DFT results

Within RPBE, CuAu-type NiPt (compare: elements) is found to have an electronic band gap from the Hammer–Hansen–Nørskov (RPBE) functional of 0.00 eV. Experimentally, Pt0.5Ni0.5 (alloy, disordered fcc, Fm-3m) has a band gap of 0 eV (a metal, no gap).
Within RPBE, rock-salt CaTe (compare: elements) is found to have an electronic band gap from the Hammer–Hansen–Nørskov (RPBE) functional of 1.76 eV. Experiment gives it an optical gap of 4.1 eV.
PtTe (P63/mmc) (compare: structure) was studied in RPBE, where its electronic band gap from the Hammer–Hansen–Nørskov (RPBE) functional equals 0.00 eV. Experiment gives PtTe (orthorhombic) a band gap of 0 eV (a metal, no gap).
Within RPBE, V₄C₃S₂ (P-3m1, #164) (compare: mixture) is found to have an electronic band gap from the Hammer–Hansen–Nørskov (RPBE) functional of 0.00 eV.
Within RPBE, LiYTe5 (Cmcm) (compare: mixture) is found to have an electronic band gap from the Hammer–Hansen–Nørskov (RPBE) functional of 0.00 eV.